Formula & Space group & Case & Method & Remark & Result & experiment \\
\hline
K1 La1 O6 Ti2 & P4/mmm, no. 123 & P4/mmm order with 67% unlike pairs & DFT-LDA & - & total energy minus that of the P4/mmm configuration in which 33% of pairs are unlike 19.99 meV atom⁻¹ & - \\
Ba2 Co3 O8 Zr2 & I4/mmm, no. 139 & - & PET-OMat-S (machine-learned potential) & - & volume per atom 15 Å3/atom & - \\
ScLuO3 & R3c & - & GGA-PBEsol & doubtful: it includes the strain energy of another functional's geometry & ΔE relative to the R32 configuration -16.03 meV atom⁻¹ & - \\
Hf1 O4 Sn1 & P$\bar{4}$2$_{1}$m, no. 113 & -3% uniaxial strain along [110] & GGA-PBEsol & - & electron effective mass 0.40 m0 & - \\
Co1 La2 O6 Ti1 & Fm$\bar{3}$m, no. 225 & at 4 GPa & GGA-PBEsol & - & magnetic moment per atom 0.1 μ_B/atom & - \\
Pb4 S2 Se1 Te1 & Pm, no. 6 & - & r2SCAN+rVV10 & - & volume per atom 30 Å3/atom & - \\
N5 Ta4 & I4/m, no. 87 & +1% biaxial strain in the (110) plane & SevenNet-l3i5 (machine-learned potential) & - & ΔE vs. the undeformed cell 3.673 meV atom⁻¹; mean in-plane stress (negative in compression) 5.144 GPa & - \\
tetragonal germanium dioxide & - & -1% biaxial strain in the (100) plane & rigid-ion Morse (force field) & - & ΔE vs. the undeformed cell 3.218 meV atom⁻¹; mean in-plane stress (negative in compression) -5.528 GPa & - \\
CaSnO2Se & Amm2 & - & GGA-PBE & - & E$_{f}$ -1.4 eV atom⁻¹ & - \\
ScCu2InO4 & C2/m & - & r²SCAN & - & shortest In–neighbor distance in the first coordination shell 2.176 Å; largest In–ligand distance in the first coordination shell 2.196 Å & - \\
Mo2 S3 Se1 & - & 2D form & r²SCAN & - & electron effective mass 0.45 m0 & - \\
SC16 GaAs & Pa-3 & at 1.5 GPa & GGA-PBE & - & volume per atom 22 Å3/atom & GaAs (F-43m) at ambient pressure: volume = 22.59 Å³/atom (diffraction) \\